{"formula": "BaSr2Hf3O9", "sg": "P4/mmm", "xc": "SevenNet-0 (machine-learned potential)", "remark": "without LO-TO splitting", "highest Γ-point phonon frequency [1/cm]": 783}
{"formula": "δ′-NbN", "xc": "SCAN", "mean density of states in a window of roughly ±0.2 eV centred on E_F [states/eV per atom]": 0.184}
{"formula": "GeSb2Te4", "case": "two-dimensional crystal, uniaxially strained by +1% along a shortest lattice vector", "xc": "PBEsol+SOC", "valence band maximum below the vacuum level [eV]": 5.0}
{"formula": "m-ZrLi2O3", "case": "+3% (001) biaxial strain", "xc": "HSE06@PBE", "theoretical VBM–CBM gap [eV]": 5.8, "expt.": "unstrained ZrLi2O3 (C2/c): smallest direct gap = 5.5 eV (powder, UV-vis diffuse reflectance)"}